| Compound | Space group | Method | Volume [Å^3/atom] | lab value |
|---|---|---|---|---|
| C₆H₈Cl₂CuN₄ | P1̄, #2 | r²SCAN+rVV10 | 10 | volume 10.61 Å³/atom (100 K, diffraction) |
| BaPt2Ge2 | C2/c | r2SCAN meta-GGA | 23 | - |
| Li₈Sb₂S | Immm, #71 | r2SCAN meta-GGA | 18 | - |
| La₂PtTe | R3m, #160 | r²SCAN+rVV10 | 31 | - |
| SrRhZnIn | R3m, #160 | r2SCAN meta-GGA | 24 | - |
| La3AgO | Cmcm | r²SCAN+rVV10 | 25 | - |
| Y₃Fe₂Ge₄ | C2/m, #12 | r2SCAN meta-GGA | 19 | - |
| BiMn₂Cl₈ | P1̄, #2 | r²SCAN+U+rVV10 | 27 | - |